As measured, TiSe2 (normal phase, 3 trilayers, P-3m1) has a band gap of 0.04 eV (few layers, film, 3 layers, 300 K, ARPES lineshape fitting). When an ultrathin sheet of titanium diselenide in R-3m (1 layer) is calculated with N12, the theoretical band gap is 0.00 eV.

When a (100)-oriented surface of AuLaO3 in P21/m (15.3 Å film) is calculated with HSEsol, the theoretical band gap is 3.29 eV.

When the (100) surface of Al5AsSb4 in Imm2 (4.3 Å film) is calculated with HSE12s+SOC, the theoretical band gap is 2.03 eV.

We ran DFT-HSE06 on a (101)-oriented surface of Sn3La4Sr2O2 in I4/mmm (9.7 Å film) and found that its theoretical band gap is 0.29 eV.